Simulation summary

| Formula | Space group | Case | Method | Remark | Result | experiment |
|---|---|---|---|---|---|---|
| orthorhombic ordered Hf0.5Ti0.5SiO4 | Immm, orthorhombic | - | PBE | - | mixing enthalpy with respect to Cmmm TiSiO4 and Cmmm HfSiO4 6.973 meV/atom | - |
| wurtzite AlAs | - | - | PBEsol | - | unit-cell edge length a 4.008 Å; c lattice constant 6.588 Å; calculated density 3.692 g/cm3; average nearest-neighbor distance 2.457 Å; shortest interatomic distance 2.457 Å | AlAs (zincblende, F-43m): density = 3.7 g/cm³ (298 K) |
| TiPtSe2Te2 | Pm | neutral Se vacancy (next to 1 Pt and 2 Ti), 24-atom cell, from the pure elements | PBE+D3(BJ) | - | E_form 2.48 eV | - |
| monoclinic In2Ga4AsSb5 | Pm, monoclinic | neutral Ga vacancy (site 2 of 4), 24-atom cell, μi = μi(pure element) | r²SCAN | - | E_form 2.58 eV | - |
| MgIr2O4 | Fd-3m | neutral O vacancy, 28-atom cell, from the pure elements | LDA | doubtful: it includes the strain energy of another functional's geometry | E_form 3.39 eV | - |
| Sn3Ge2C3 | Cmm2 | - | PBE | - | density of states within about 0.4 eV of the Fermi energy 0.335 states/eV per atom | - |
| NiH | - | thin (001)-oriented layer, ~7 Å thick | PBE | - | calculated band-gap energy 0.00 eV | - |
| triclinic ordered In0.2Al0.8Sb | P1, triclinic | neutral Sb vacancy (site 3 of 5), 30-atom cell, μi = μi(pure element) | PBE+D3(BJ) | doubtful: it includes the strain energy of another functional's geometry | E_form 2.79 eV | - |
| tetragonal ordered Si1.5Ge0.5C(100) | I-4m2, tetragonal | film thickness 8.1 Å | PET-MAD-S 1.6 (machine-learned potential) | - | specific surface energy 1.52 J/m2 | - |
| PtAgCuZn | - | thin (110)-oriented layer, ~9 Å thick, indexed on the ordered crystal's axes, outermost Ag replaced by Cd | r²SCAN | - | work function Φ 4.60 eV | - |
| WC-type NbN(11-20) | - | film thickness 8.8 Å | rVV10 | - | work function Φ 4.40 eV | NbN (phase not stated): work function = 3.92 eV |
| monoclinic TaW6(001) | C2/m, monoclinic | film thickness 21.1 Å | r²SCAN | - | work function Φ 4.07 eV | - |
| GeS2 | - | neutral Ge vacancy in a sheet, calculated in a cell of 36 atoms | PBE | - | ionization potential 5.80 eV | - |
| InGaAl2P4 | R3m | (11-20) surface, 9.8 Å film | HSE06+D3(BJ) | - | calculated minimum direct band gap 1.997 eV | - |
| anatase HfO2 | - | neutral Hf vacancy, 30-atom cell, O-rich growth conditions | PBEsol | doubtful: it includes the strain energy of another functional's geometry | E_form 7.49 eV | - |
| cubic SrB6(311) | Pm-3m, cubic | film thickness 5.0 Å | r²SCAN | - | calculated minimum direct band gap 0.325 eV | bulk SrB6 (cubic hexaboride (CaB6 type), Pm-3m): band gap = 1.0 eV (20 K, ARPES) |